Calculated properties

At the PBE level, MgPb2SSe2 in P-3m1, trigonal shows an orientationally averaged effective hole mass (harmonic average) of 0.193 m_e, a Hill shear modulus of 27.62 GPa, a modulus of elasticity (Hill average) of 70.64 GPa, an elastic tensor component C11 of 84.29 GPa and an elastic tensor component C12 of 34.84 GPa.
At the MACE-MPA-0 (machine-learned potential) level, ordered In0.5Ga0.5N in R-3m, rhombohedral (P = 4 GPa) shows a mean atomic volume of 11.1 A^3/atom.
Experiment gives unstrained GaSe (hexagonal layered (beta), P63/mmc) a highest zone-centre phonon of 306.4 cm⁻¹ (single crystal, Raman scattering). At the PBE+D3(BJ) level, beta-gallium selenide (under biaxial strain of -2.25% in the (0001) plane, other dimensions fixed) (remark: without LO-TO splitting) shows a highest optical phonon frequency at Γ of 321 cm^-1.
In the lab, unstrained SiC (3C, F-43m) shows a smallest direct gap of 6.0 eV (298 K). At the PBE level, 4H-SiC in P63mc (+1.5% biaxial strain in the (0001) plane) shows a calculated direct gap Eg,dir of 3.339 eV.
At the PBE level, ordered Mg0.25Zn0.75O in Amm2, orthorhombic (uniaxially strained by -3% along [010]) (remark: without LO-TO splitting) shows a highest optical phonon frequency at Γ of 561 cm^-1.
According to PET-OMat-S (machine-learned potential), Mn3Co3Ni2N2 in Pmmm, orthorhombic has a Hill shear modulus of 70.78 GPa, a modulus of elasticity (Hill average) of 178.7 GPa and an energy per atom referenced to the P-4m2 atomic arrangement of -8.711 meV per atom.
At the PBE+D3(BJ) level, ordered W0.5Mo0.5Se2 in P-6m2, hexagonal (-1.2% (0001) biaxial strain) (remark: without LO-TO splitting) shows a highest optical phonon frequency at Γ of 352 cm^-1.
At the SevenNet-0 (machine-learned potential) level, NbRuCoAl in P4mm, tetragonal ([001] axis strained by +2%, remaining dimensions unchanged) (remark: doubtful: it relaxed to a cell whose proportions differ from the given one's by over 8%; without LO-TO splitting) shows a highest optical phonon frequency at Γ of 290 cm^-1.
In experiments on CoF2 (P42/mnm), the volume is 11.68 Å³/atom (diffraction). At the PBEsol level, rutile cobalt(II) fluoride shows a mean atomic volume of 11.4 A^3/atom.
At the RPBE level, AgHF2 in R-3m shows an incompressibility of 29 GPa.
At the PBE level, VZr2N3 in P-3m1, trigonal (remark: doubtful) shows a mean atomic volume of 11.0 A^3/atom.
According to MACE-MPA-0 (machine-learned potential), CaAg4As2 in R-3m, rhombohedral has an incompressibility of 58 GPa.
At the PBE+D3 level, CdI2-type magnesium bromide shows a wavenumber of the lowest-lying optical phonon at the Brillouin zone centre (negative if imaginary) of 92.07 cm^-1, an orientationally averaged electronic relative permittivity εr,∞ of 3.400, a long-wavelength index of refraction (isotropic average) of 1.844 and a linear birefringence (e-ray index minus o-ray index) of -0.104.
At the PBE level, ordered Ge0.75Si0.25O2 in P2, monoclinic shows a mean atomic volume of 9.1 A^3/atom.
According to MACE-MPA-0 (machine-learned potential), ZnIn2GeO6 in P-6m2, hexagonal has an incompressibility of 113 GPa.
According to LDA, InGaO3 in Cm, monoclinic has an effective mass of electrons of 0.18 m_e.
Experimentally, CdS (sphalerite, F-43m) at ambient pressure has a band gap of 2.42 eV (298 K). At the PBE0 level, zincblende cadmium sulfide in F-43m, cubic (P = 6 GPa) shows a calculated energy gap of 2.81 eV.
At the WC level, VMnFe4 in P-6m2, hexagonal (remark: doubtful: the average over energy may be far from the value at the Fermi level itself, and can even change the other way) shows a DOS within ~0.4 eV of EF of 1.258 states/eV per atom and a spin polarization ratio near the Fermi energy of -3.47 %.
At the PBEsol level, YInN2 in Cm (+2.4% biaxial strain in the (010) plane) (remark: doubtful) shows a strain-induced change in total energy of 15.79 meV per atom.
Experiment gives unstrained C (diamond, Fd-3m) an electronic permittivity of 5.67 (square of refractive index, optical refractive index) and a refractive index of 2.42 (visible light). Experiment gives unstrained C (graphite, P63/mmc) a size of the birefringence of 0.5 (single crystal). At the PBEsol level, C in Fd-3m (+1.5% uniaxial strain along [001]) shows a wavenumber of the lowest-lying optical phonon at the Brillouin zone centre (negative if imaginary) of 1283 cm^-1, an orientationally averaged electronic relative permittivity εr,∞ of 5.816, a long-wavelength index of refraction (isotropic average) of 2.412 and a linear birefringence (e-ray index minus o-ray index) of 0.039.
At the RPBE level, ZrWGe in Ima2, orthorhombic shows a calculated energy gap of 0.00 eV.
At the PBE level, Rb2Sr2Cl3I3 in Pmmm shows an effective mass of electrons of 0.40 m_e.
At the PBE level, PbAl2ZrO6 in I-42m, tetragonal shows an effective mass of electrons of 0.89 m_e.
At the PBEsol level, ordered CdSe0.5Te0.5 in P-4m2, tetragonal shows an energy difference ΔE with respect to the Pmc21 phase of 0.98 meV per atom.
According to PBEsol, Ag2PdSn in Pm, monoclinic has a DOS within ~0.2 eV of EF of 0.358 states/eV per atom.
In the lab, ZnSnAs2 (I-42d) shows a band gap of 0.7 eV. At the r²SCANh level, chalcopyrite zinc tin arsenide in I-42d, tetragonal shows a calculated direct gap Eg,dir of 0.585 eV.
According to r²SCAN, a sheet of NbMoSe4 (-1.6% biaxial strain in its plane) has an E_vac − EF of 5.60 eV.
When unstrained ReO3 (Pm-3m) is measured, the volume is 13.02 Å³/atom (diffraction). According to PBEsol, cubic rhenium trioxide (+1% (110) biaxial strain) has a mean atomic volume of 13.5 A^3/atom.
At the PBEsol level, scheelite strontium tungstate in I4_1/a, tetragonal ([001] axis strained by +3.6%, remaining dimensions unchanged) shows an orientationally averaged effective hole mass (harmonic average) of 2.500 m_e, a strain-induced change in total energy of 5.058 meV per atom and a stress along the uniaxial loading direction (positive for tension) of 3.367 GPa.
At the GFN1-xTB (tight binding) level, a sheet of TiSe2 (-1.5% biaxial strain in its plane) shows a DOS within ~0.2 eV of EF of 0.549 states/eV per atom, a strain-induced change in total energy of 1.575 meV per atom and an avg. in-plane σ2D (tension > 0) of -0.547 N/m.
According to PBEsol, MnCo4Ni3 in P-4m2, tetragonal (-1.5% (100) biaxial strain) has a net magnetization of 1.38 μB/atom.
According to r²SCAN+D3(BJ), arsenolite (arsenic trioxide) in Fd-3m, cubic has an effective mass of electrons of 1.31 m_e.